DFT results

r2SCAN+U predicts that alpha-vanadia has a volume of 13 Å³ per atom. As measured, V2O5 (Pmmn) has a volume of 12.91 Å³/atom (diffraction).

r2SCANh predicts that trigonal MgBe2As2 (P-3m1) has a volume of 16 Å³ per atom.

DFT (r2SCAN) predicts that rhombohedral BaLa2Ru (R-3m) has a volume of 40 Å³ per atom.

HSE06+D3 gives trigonal Y2TeS2 (P-3m1) a volume of 25 Å³ per atom.